We ran DFT (PBE) on Li8VO6 (R-3, No. 148) and found that its density is 2.700 g/cm³, its mean distance to the nearest neighbour is 1.927 Å, its lattice constant a is 5.368 Å, its lattice constant c is 14.97 Å and its mean distance from the V site to its 6 nearest neighbours is 1.998 Å.
We ran DFT (PBE) on VCoSi (Amm2) and found that its density of states within about 0.4 eV of the Fermi level is 0.983 states/eV per atom.
We ran DFT (PBEsol) on ordered Mg0.5Cd0.5CoO2 (Pm, No. 6) (remark: doubtful) and found that its density of states within about 0.2 eV of the Fermi level is 0.334 states/eV per atom and its spin polarisation near the Fermi level is -92.28 %.
When HgPtO2 (R-3m) is calculated with DFT (PBEsol) (remark: doubtful: it includes the strain energy of another functional's geometry), the formation energy is -0.04 eV per atom.
We ran DFT (PBE) on an isolated sheet of ZnCl2 and found that its ionization potential is 7.87 eV.
When ceria (CeO2) (Fm-3m) (+3% shear strain between [110] and [001]) is calculated with DFT (PBE), the static dielectric constant is 31.8. As measured, unstrained CeO2 (cubic, Fm-3m) has a static permittivity of 26.
When ordered Mg0.5Zn0.5O (Imma, No. 74) is calculated with MACE-MPA-0 (machine-learned potential), the volume is 9.9 Å³ per atom.
When AgCuAu2Sn2 (Immm, No. 71) (-1% biaxial strain in the (010) plane) is calculated with PET-OMAD-S (machine-learned potential), the volume is 18.6 Å³ per atom.
When α-Cr2O3 is calculated with DFT (PBEsol), the volume is 9.3 Å³ per atom. Experimentally, it has a volume of 9.64 Å³/atom (298 K, diffraction).
When CdPSe3 (R-3, No. 148) (-2% biaxial strain in the (0001) plane) is calculated with rev-vdW-DF2, the computed band gap is 1.24 eV. Experiment gives unstrained CdPSe3 (rhombohedral, R-3) a band gap of 2.28 eV.
We ran SevenNet-l3i5 (machine-learned potential) on AgCuSn2 (Pmma, No. 51) and found that its formation energy is 0.02 eV per atom.
When an isolated sheet of ordered In0.5Ga0.5Se (+0.75% biaxial strain in its plane) is calculated with PBE0@PBE, the computed band gap is 2.75 eV.
When SrScCrO4 (Pnma, No. 62) is calculated with PBE+U, the lattice constant a is 6.446 Å, the lattice constant b is 6.235 Å and the lattice constant c is 11.67 Å.
We ran DFT (PBEsol) on ordered Ta0.5Nb0.5SbO5 (Pm, No. 6) (-1.5% biaxial strain in the (100) plane) and found that its hole mass (harmonic mean over directions) is 1.925 m_e, its energy relative to the unstrained cell is 7.939 meV/atom and its mean in-plane stress, positive in tension is -5.710 GPa.
We ran rev-vdW-DF2 on Sn7ZnO8 (Cm, No. 8) (-2% uniaxial strain along [100]) and found that its volume is 16.9 Å³ per atom.
We ran DFT (PBEsol) on ordered Hf0.5Zr0.5O2 (I-4m2, No. 119) and found that its volume is 14.0 Å³ per atom.